DFT results

compound; space group; system; method; formation energy per atom [eV per atom]; experimental value
Rb2LiNiF6; C2/m; -; r2SCAN+U; -2.7; -
BaV2O5F; P1; -; r2SCAN+U; -2.9; -
P-AuBr; -; -; r2SCAN+rVV10; -0.1; formation enthalpy = -0.07255 eV/atom (powder, 298.15 K, evaluated thermochemical table)
Pd4As2Se7; P1; -; DFT (r2SCAN); -0.3; -
tetragonal BaWO₄; -; -; hybrid DFT (HSE06); -2.7; formation enthalpy = -407.7 kcal/mol, or -2.947 eV/atom (298 K)
Ti2MoCu; P4/mmm; -; DFT-PBE; -0.1; -
NiMnO(PO₄); C2/c; -; r2SCAN+U; -2.1; -
MgGa₂ZrN₄; P3̄m1; -; r2SCAN+rVV10; -1.0; -
CsOsO₃F₃; R3; -; r2SCAN+rVV10; -1.9; -
Sc₂PtHgSn₂; P4̄m2; -; hybrid DFT (HSE06); -0.9; -
Ag₂PdBr₂Cl₄; Pnnm; -; DFT (r2SCAN); -0.5; -
NaTlHfF₆; P4/nmm; -; DFT (r2SCAN); -3.4; -
Hf2Ni2OsIr3; Cmmm; -; DFT (r2SCAN); -0.6; -
Hg₄SO₄; Cccm; -; DFT (r2SCAN); -0.7; -
ordered Hf₀.₅Zr₀.₅Br₂; Pmn2₁; -; r2SCAN+rVV10; -1.4; -
CsTeO₂F; Cm; -; r2SCANh; -1.7; -
TaAl2B6; P6/mmm; no spin; DFT-PBE; -0.3; -
Y₃Ni₄Si₄; Immm; -; DFT (r2SCAN); -0.9; -
Mo₂SeI₂; P1; spin-restricted; DFT (r2SCAN); -0.5; -
Rb₅OI₂Br; P4mm; -; r2SCAN+rVV10; -1.6; -
calcite-type AlBO₃; R3̄c; -; PBE0; -2.8; -
MgTe; Pm3̄n; -; DFT-PBE; -0.8; MgTe (wurtzite, P63mc): formation enthalpy = -209.3 kJ/mol (298 K)
Si(BO3)Cl; P-1; -; vdW-DF-cx; -2.3; -
CoTiF8; Imm2; -; r2SCAN+U; -2.6; -